Computed values

formula & symmetry & case & method & remark & result & measured \\
\hline
Ta2TiRh9 & P-3m1 & - & DFT (LDA) & - & density of states within about 0.4 eV of the Fermi level 0.691 states/eV per atom & - \\
wolframite InTaO$_4$ & - & sheared by +2.25% between the [100] and [010] axes & AM05 & - & calculated smallest direct gap 3.646 eV & - \\
Cs$_2$SnCl$_4$Br$_2$ & C2/m & - & r2SCAN+D3(BJ) & - & lowest optical phonon at the zone centre (negative if imaginary) 38.03 cm⁻¹; mean electronic relative permittivity 3.025; long-wavelength refractive index (mean over directions) 1.739 & - \\
ordered Mg$_{0.4}$Cd$_{0.6}$S & R$\bar{3}$m & - & r2SCAN+rVV10 & - & calculated smallest direct gap 1.883 eV & - \\
2H-BaNiO3 & P63/mmc & (0001)-plane biaxial strain: +2% & DFT-r2SCAN & - & lattice constant a 5.762 Å; lattice constant c 4.755 Å; density 5.926 g/cm³; mean distance to the nearest neighbour 2.074 Å; shortest distance from Ba to its first shell of neighbours 2.890 Å; longest distance from Ba to its first shell of neighbours 3.033 Å & unstrained BaNiO3 (P63/mmc): a = 5.625, c = 4.82 Å (powder X-ray diffraction) \\
NaZnSeH & R-3m & -1.5% biaxial strain in the (11-20) plane & DFT-r2SCAN & - & energy relative to the unstrained cell 1.799 meV/atom; mean in-plane stress, positive in tension -1.073 GPa & - \\
GdScO$_3$ & Pnma & +1% uniaxial deformation along [100] & DFT-PBEsol & - & net moment 1.4 μB per atom & - \\
LuGeNO$_2$ & Imma & - & DFT-PBEsol & - & lowest optical phonon at the zone centre (negative if imaginary) -128.0 cm⁻¹; mean electronic relative permittivity 6.128; long-wavelength refractive index (mean over directions) 2.476 & - \\
CaAgZnSi$_2$ & I$\bar{4}$m2 & +3% biaxial strain parallel to (001) & DFT-HSE06 & without LO-TO splitting & top optical phonon 456 cm⁻¹ & - \\
TiCr$_5$ & C2/m & ε$_{biax}$ = -2.4% in the (010) plane, all other strains zero & LDA (VWN) & - & density of states within about 0.2 eV of the Fermi level 0.629 states/eV per atom & - \\
Cs4TlI4Cl & I4 & +1.6% uniaxial strain along [100] & PET-OMAD-S (machine-learned potential) & - & lowest optical phonon at the zone centre (negative if imaginary) 19.37 cm⁻¹ & - \\
MgCd$_2$SSe$_2$ & P3m1 & - & PET-MAD-S 1.6 (machine-learned potential) & - & energy of formation -1.0 eV per atom & - \\
ordered Sn$_{0.5}$Ge$_{0.5}$ & P$\bar{3}$m1 & at 2 gigapascals & GFN1-xTB (tight binding) & without LO-TO splitting & top optical phonon 238 cm⁻¹ & - \\
NbRuCu & I4mm & - & DFT-r2SCAN & - & resistivity from phonons at 300 K (in the basal plane) 66.57 μΩ cm; resistivity from phonons at 300 K (along c) 52.18 μΩ cm; electron-phonon coupling constant λ 1.290; electrons' mean free path at 300 K 17.56 nm & - \\
Hf$_4$O & Pm$\bar{3}$m & - & DFT-r2SCAN & - & calculated band gap 0.0 eV & - \\
TiCu$_2$Sn & I4/mmm & with the lattice vectors of TiPd$_2$Sn & WC & - & calculated band gap 0.0 eV & - \\
TaSi5C6 & P3m1 & - & GFN1-xTB (tight binding) & doubtful: the cell is unstable against strain in DFT & elastic constant C44 74.57 GPa; Poisson's ratio (Hill average) 0.271; longitudinal speed of sound in a polycrystal 8.336 km/s; transverse speed of sound in a polycrystal 4.672 km/s; elastic Debye temperature 681.8 K & - \\
Sc$_6$AlN$_7$ & R$\bar{3}$ & - & EV93 & - & mean electron mass 0.27 electron masses & - \\
SnGeSi$_2$O$_8$ & C2/m & - & DFT-r2SCAN & - & energy of formation -2.3 eV per atom & - \\
AgTlTe & P4/nmm & - & DFT-r2SCAN & - & hole mass (harmonic mean over directions) 0.446 m_e; energy relative to the Pnma structure 9.40 meV/atom & - \\
Pb4CdS3Se2 & R3m & - & AM05 & - & hole mass (harmonic mean over directions) 0.220 m_e & - \\
Al$_2$Ga$_2$SbAs$_3$ & Pmm2 & - & PET-OMat-S (machine-learned potential) & - & bulk modulus 58 GPa & - \\
Ti$_2$CoGa & F$\bar{4}$3m & - & DFT-PBEsol & - & lowest optical phonon at the zone centre (negative if imaginary) 167.9 cm⁻¹ & - \\
LiGaF$_4$ & Cmmm & - & PET-MAD-S 1.6 (machine-learned potential) & - & bulk modulus 68 GPa & - \\